Be₅Sc (P6/mmm), -1.5% biaxial (0001) strain at constant perpendicular cell length by DFT (LDA) -> calculated E_g 0.00 eV
LaNaO₆Sn₂ (P4/mmm), external pressure of 12 GPa by DFT-PBE -> calculated E_g 2.17 eV
CoGePt₃Si₃ (Pm), in the unit cell of Pt₃PdGeSi₃ by DFT-PBEsol -> calculated E_g 0.00 eV
Ge₂Zr (Cmcm) by DFT-PBEsol -> calculated E_g 0.00 eV [measured: band gap = 0 eV (oC12 (ZrSi2), a metal, no gap)]
FeLi₂NiO₄ (I4̄m2), +0.8% (110) biaxial strain by DFT-PBEsol -> calculated E_g 0.00 eV
C₂SiTi₃ MAX phase, +2.4% (0001) biaxial strain by DFT-r2SCAN -> calculated E_g 0.00 eV [measured: unstrained C2SiTi3 (P63/mmc): band gap = 0 eV (a metal, no gap)]
BiSb₃Se₃Te₃, freestanding sheet by DFT-PBEsol -> calculated E_g 0.80 eV
Se₃Y₂ (Pnma), -1% (001) biaxial strain by HSE06@PBE -> calculated E_g 1.14 eV
AlSb (Pa3̄) by DFT-PBEsol (remark: doubtful: the gap is so narrow that the bands may be crossed or inverted) -> calculated E_g 0.03 eV [measured: AlSb (phase not stated): band gap = 1.65 eV (77 K, indirect)]
ordered Ge₀.₅Si₀.₅C (P3m1) by DFT-PBEsol (remark: doubtful: the cell isn't fully relaxed) -> calculated E_g 0.00 eV
α-N₄Si₃, +1.6% (0001) biaxial strain by PBE0@PBE -> calculated E_g 6.55 eV [measured: unstrained N4Si3 (P31c): optical gap = 5.6 eV (powder, diffuse reflectance edge)]
Ba2SrWO6 (R-3) by DFT (LDA) -> calculated E_g 2.94 eV
Co₂Si (P6₃/mmc), external pressure of 6 GPa by vdW-DF-cx -> calculated E_g 0.00 eV [measured: Co2Si (Pnma) at ambient pressure: band gap = 0 eV (metallic, no gap)]
LaO₄RbTi (I4mm) by GW (G0W0 from PBE) -> calculated E_g 4.61 eV
orthorhombic CaCl₂ (Pnnm), -1% (100) biaxial strain by DFT-HSE06 -> calculated E_g 7.00 eV [measured: unstrained CaCl2 (Pnnm): band gap = 10.5 eV (single crystal, XPS and quantum yield)]
MgO₂Sn (P2₁/m), [010] axis strained uniaxially by -0.5% by revPBE+D3(BJ) -> calculated E_g 1.60 eV